NaYCo4O8 (space group F-43m) | PBEsol+U | theoretical band gap 1.89 eV
BaAg2SnSe3Te (space group P1), ε_biax = -3% in the (001) plane | SevenNet-0 (machine-learned potential) | energy relative to the unstrained cell 5.541 meV/atom | mean in-plane stress, positive in tension -1.010 GPa
Tl2PdF3Br (space group Amm2) | HSE06 (remark: doubtful) | hole mass (harmonic mean over directions) 1.351 m_e
Cs5KAs2 (space group P-6m2) | WC | density of states within about 0.2 eV of the Fermi level 0.315 states/eV per atom
LaY5Sb6 (space group C2/m) | PET-OMat-S (machine-learned potential) (remark: without LO-TO splitting) | highest zone-center phonon frequency 168 cm-1
KAuH3 (space group I4/mmm) | PBEsol | bulk modulus 22 GPa
CCl2F3I (space group Cmce), +1.2% uniaxial strain along [001] | r2SCAN+D3(BJ) | hole mass (harmonic mean over directions) 1.380 m_e | energy relative to the unstrained cell 0.098 meV/atom | uniaxial stress, positive in tension 0.129 GPa
WPt5 (space group P-62m) | PET-OMAD-S (machine-learned potential) | elastic constant C44 58.10 GPa | Poisson's ratio (Hill average) 0.376 | longitudinal speed of sound in a polycrystal 4.195 km/s | transverse speed of sound in a polycrystal 1.871 km/s | elastic Debye temperature 255.0 K
Mn3Sn2 (space group Pnma) | PBEsol | density of states within about 0.4 eV of the Fermi level 0.933 states/eV per atom | spin polarisation near the Fermi level -8.02 % | largest spin moment on one atom 2.398 μB; vs experiment: ordered moment = 2.3 μB (powder, for Mn, neutron diffraction at low temperature)
Mg2Au2Ga (space group Fdd2) | r2SCAN+D4 (remark: doubtful: it includes the strain energy of another functional's geometry) | formation energy -0.42 eV/atom
ScTaC2 (space group Pmmn), uniaxial strain ε = -3% along [100] | r²SCAN | lattice constant a 3.107 Å | lattice constant b 4.547 Å | lattice constant c 6.527 Å | density 9.001 g/cm³ | mean distance to the nearest neighbour 2.208 Å | shortest distance from Sc to its first shell of neighbours 2.277 Å
TiGaPt10P2 (space group I4/mmm) | optPBE-vdW | density of states within about 0.4 eV of the Fermi level 0.467 states/eV per atom